r2SCAN+U predicts that ScInW2O8 [P-3m1, No. 164] has a high-frequency dielectric constant of 3.43, an ε_ionic of 21.3, a refr. index of 1.85, a birefringence Δn of 0.075, a below-gap reflectance of 0.089 and an α_el of 23.0 Å³ per formula unit. HSE06 gives CaRuO3 [Cmcm] a high-frequency dielectric constant of 6.31, a refr. index of 2.51, a birefringence Δn of 0.626, a below-gap reflectance of 0.185 and an α_el of 8.51 Å³ per formula unit. HSE06 predicts that rock-salt NdN has a high-frequency dielectric constant of 11.2, a refr. index of 3.35, a birefringence Δn of 0.000, a below-gap reflectance of 0.291 and an α_el of 6.32 Å³ per formula unit. HSE06 predicts that FePO4·H2O [C2/c] has a high-frequency dielectric constant of 3.27, a refr. index of 1.81, a birefringence Δn of 0.224, a below-gap reflectance of 0.083 and an α_el of 9.03 Å³ per formula unit. r2SCAN and HSE06 predicts that Cu2SnF8 [C2/m] has a high-frequency dielectric constant of 2.33, an ε_ionic of 4.44, a refr. index of 1.53, a birefringence Δn of 0.060, a below-gap reflectance of 0.043 and an α_el of 10.0 Å³ per formula unit. HSE06 predicts that KV(SO4)2 [C2/m, No. 12] has a high-frequency dielectric constant of 2.59, a refr. index of 1.61, a birefringence Δn of 0.103, a below-gap reflectance of 0.055 and an α_el of 13.7 Å³ per formula unit. HSE06 predicts that SnSi2O6 [C2/c, No. 15] has a high-frequency dielectric constant of 2.83, a refr. index of 1.68, a birefringence Δn of 0.010, a below-gap reflectance of 0.065 and an α_el of 9.87 Å³ per formula unit. HSE06 gives NiInGaO4 [Imma, No. 74] a high-frequency dielectric constant of 4.02, a refr. index of 2.00, a birefringence Δn of 0.034, a below-gap reflectance of 0.112 and an α_el of 9.41 Å³ per formula unit. HSE06 gives LiBO2 [P21/c] a high-frequency dielectric constant of 2.46, a refr. index of 1.57, a birefringence Δn of 0.129, a below-gap reflectance of 0.049 and an α_el of 2.88 Å³ per formula unit. HSE06 gives Ca2V2O7 [P-1, No. 2] a high-frequency dielectric constant of 3.57, a refr. index of 1.89, a birefringence Δn of 0.170, a below-gap reflectance of 0.095 and an α_el of 15.9 Å³ per formula unit. HSE06 gives MgCr2Sb2(PO4)4 [P-1, No. 2] a high-frequency dielectric constant of 3.00, a refr. index of 1.73, a birefringence Δn of 0.098, a below-gap reflectance of 0.072 and an α_el of 32.6 Å³ per formula unit. HSE06 predicts that cuprite Cu2O has a high-frequency dielectric constant of 6.40, a refr. index of 2.53, a birefringence Δn of 0.000, a below-gap reflectance of 0.188 and an α_el of 5.87 Å³ per formula unit. In the lab, it shows an electronic permittivity of 6.46 and a refractive index of 2.849 (cuprite, 298 K, red light). HSE06 predicts that Sr3Ge2B6O16 [P-1, No. 2] has a high-frequency dielectric constant of 2.84, a refr. index of 1.68, a birefringence Δn of 0.049, a below-gap reflectance of 0.065 and an α_el of 26.8 Å³ per formula unit. r2SCAN+U and HSE06 predicts that NiGeF6 [P-31c, No. 163] has a high-frequency dielectric constant of 2.27, an ε_ionic of 2.91, a refr. index of 1.51, a birefringence Δn of 0.017, a below-gap reflectance of 0.041 and an α_el of 6.29 Å³ per formula unit. HSE06 predicts that MnScF5 [C2/c, No. 15] has a high-frequency dielectric constant of 2.19, a refr. index of 1.48, a birefringence Δn of 0.038, a below-gap reflectance of 0.037 and an α_el of 6.71 Å³ per formula unit. HSE06 predicts that Ba2S3 [I41md, No. 109] has a high-frequency dielectric constant of 4.70, a refr. index of 2.17, a birefringence Δn of 0.058, a below-gap reflectance of 0.136 and an α_el of 18.8 Å³ per formula unit. r2SCAN and r2SCAN+rVV10 predicts that Ba2ZnS3 [Pnma, No. 62] has a high-frequency dielectric constant of 5.01, an ε_ionic of 7.01, a refr. index of 2.24, a birefringence Δn of 0.038, a below-gap reflectance of 0.146 and an α_el of 21.7 Å³ per formula unit. HSE06 predicts that Ca3TeS2 [P-3m1] has a high-frequency dielectric constant of 5.04, a refr. index of 2.24, a birefringence Δn of 0.035, a below-gap reflectance of 0.147 and an α_el of 21.1 Å³ per formula unit. HSE06 predicts that AgAuCl4 [C2/c, No. 15] has a high-frequency dielectric constant of 4.06, a refr. index of 2.01, a birefringence Δn of 0.303, a below-gap reflectance of 0.113 and an α_el of 17.3 Å³ per formula unit. HSE06 gives Sr2ZnBiN [P21/m, No. 11] a high-frequency dielectric constant of 8.95, a refr. index of 2.99, a birefringence Δn of 0.780, a below-gap reflectance of 0.249 and an α_el of 22.1 Å³ per formula unit. HSE06 gives BaTe4O9 [C2/c, No. 15] a high-frequency dielectric constant of 3.89, a refr. index of 1.97, a birefringence Δn of 0.180, a below-gap reflectance of 0.107 and an α_el of 28.1 Å³ per formula unit. r²SCAN gives Sr5Ga6O14 [P21/c] a high-frequency dielectric constant of 3.26, an ε_ionic of 7.57, a refr. index of 1.81, a birefringence Δn of 0.011, a below-gap reflectance of 0.083 and an α_el of 37.3 Å³ per formula unit. r²SCAN predicts that Sr2Bi2O7 [Imma] has a high-frequency dielectric constant of 4.89, an ε_ionic of 13.7, a refr. index of 2.21, a birefringence Δn of 0.076, a below-gap reflectance of 0.142 and an α_el of 22.5 Å³ per formula unit. r2SCAN and r2SCAN+rVV10 predicts that BiAlTeCl4 [I-4, No. 82] has a high-frequency dielectric constant of 3.95, an ε_ionic of 5.15, a refr. index of 1.99, a birefringence Δn of 0.017, a below-gap reflectance of 0.109 and an α_el of 25.3 Å³ per formula unit. r2SCAN+U and HSE06 gives BaFeF5 [P21/c] a high-frequency dielectric constant of 2.35, an ε_ionic of 5.88, a refr. index of 1.53, a birefringence Δn of 0.042, a below-gap reflectance of 0.044 and an α_el of 7.94 Å³ per formula unit. r2SCAN and r2SCAN+rVV10 predicts that Rb2AgTaS4 [Fddd, No. 70] has a high-frequency dielectric constant of 3.86, an ε_ionic of 2.60, a refr. index of 1.96, a birefringence Δn of 0.273, a below-gap reflectance of 0.106 and an α_el of 27.0 Å³ per formula unit. HSE06 gives Sc3AlO6 [R-3, No. 148] a high-frequency dielectric constant of 3.74, a refr. index of 1.93, a birefringence Δn of 0.014, a below-gap reflectance of 0.101 and an α_el of 12.5 Å³ per formula unit. r2SCAN+U and HSE06 predicts that KUO3 [Pm-3m] has a high-frequency dielectric constant of 4.12, an ε_ionic of 13.4, a refr. index of 2.03, a birefringence Δn of 0.000, a below-gap reflectance of 0.115 and an α_el of 9.72 Å³ per formula unit. PBEsol+U gives KRuO4 [I41/a, No. 88] a high-frequency dielectric constant of 3.67, an ε_ionic of 3.49, a refr. index of 1.92, a birefringence Δn of 0.003, a below-gap reflectance of 0.099 and an α_el of 11.3 Å³ per formula unit. r2SCAN+U and HSE06 predicts that FeVSbO6 [P42nm, No. 102] has a high-frequency dielectric constant of 5.46, an ε_ionic of 29.1, a refr. index of 2.34, a birefringence Δn of 0.119, a below-gap reflectance of 0.160 and an α_el of 13.7 Å³ per formula unit. r²SCAN gives Ag5SbS4 [Cmc21, No. 36] a high-frequency dielectric constant of 8.71, an ε_ionic of 8.28, a refr. index of 2.95, a birefringence Δn of 0.089, a below-gap reflectance of 0.244 and an α_el of 36.5 Å³ per formula unit. HSE06 predicts that W2MoSe4S2 [P3m1, No. 156] has a high-frequency dielectric constant of 10.9, a refr. index of 3.30, a birefringence Δn of 1.440, a below-gap reflectance of 0.286 and an α_el of 33.6 Å³ per formula unit.